wurtzite CdSe [P63mc]
functional: DFT (PBE)
lattice parameter a: 4.381 angstrom
unit-cell parameter c: 7.147 angstrom
experiment: a = 4.3 Å (hexagonal, point group 6mm, single crystal)

Heusler Mn2VGa [Fm-3m]
functional: optB86b-vdW
lattice parameter a: 5.770 angstrom
experiment: a = 5.895 Å (polycrystal, 295 K, neutron diffraction)

chromium antimonide (CrSb2) [Pnnm]
functional: DFT (PBE)
local spin moment on Cr: 2.59 μB
experiment: ordered moment = 1.94 μB (marcasite/loellingite type, for Cr, 4 K, neutron diffraction)

strontium magnesium fluoride (SrMgF4) [P21]
functional: vdW-DF2
lattice parameter a: 7.639 angstrom
lattice parameter b: 17.239 angstrom
unit-cell parameter c: 7.943 angstrom
β angle: 104.96 degrees

HfPtSn [F-43m]
functional: AM05
lattice parameter a: 6.299 angstrom
experiment: a = 6.31 Å (diffraction)

CsCl-type RhHf
functional: BLYP
lattice parameter a: 3.315 angstrom
experiment: a = 3.227 Å (diffraction)

Mg2Pb [Fm-3m]
functional: rev-vdW-DF2
modulus of elasticity in shear (isotropic): 24.1 GPa
effective isotropic Young modulus Y: 59.1 GPa
isotropic Poisson's ratio: 0.227
C11: 62.3 GPa
C12: 22.9 GPa
C13: 22.9 GPa
experiment: shear modulus = 28.3 GPa, Young's modulus = 68.2 GPa, Poisson's ratio = 0.21, C11 = 71.7 GPa, C12 = 22.1 GPa

Ni2MnIn [Fm-3m]
functional: BEEF-vdW, with its ensemble's spread
enthalpy of formation: -0.13 eV per atom
experiment: formation enthalpy = -97.99 kJ/mol (298 K, direct reaction calorimetry)